Computed values

We ran GLLB-SC on Br4 F2 Mg3 (I4/mmm, #139) ((001) in-plane biaxial strain of +2.4%, no out-of-plane cell relaxation) and found that its electron effective mass is 0.44 m_e.
We ran SevenNet-l3i5 (machine-learned potential) on In1 N6 Sc5 (Cmmm, #65) and found that its volume is 12 Å³/atom.
We ran rev-vdW-DF2 on Mo1 O6 Se1 (Amm2, #38) and found that its formation energy is -1.1 eV/atom.
We ran LDA on In3GaTeSe3 (Cm) (+2% uniaxial strain along [001], other dimensions held) and found that its energy relative to the unstrained cell is 2.502 meV/atom and its uniaxial stress, positive in tension is 1.354 GPa.
When c-TiS2 is calculated with GFN1-xTB (tight binding), the shear modulus (Hill average) is 18.58 GPa, the Young's modulus (Hill average) is 46.31 GPa, the elastic constant C11 is 47.14 GPa, the elastic constant C12 is 22.05 GPa and the elastic constant C44 is 24.17 GPa.
When Ge2 Pb1 Si1 (R3m, #160) is calculated with GGA-PBEsol, the formation energy is 0.2 eV/atom.
When ScAl3N4 (Pm-3m) is calculated with LDA, the mean electronic relative permittivity is 6.622.
We ran SevenNet-0 (machine-learned potential) on thortveitite-type Mg2As2O7 (C2/m, #12) and found that its volume is 12 Å³/atom. In experiments on it, the volume is 11.77 Å³/atom (diffraction).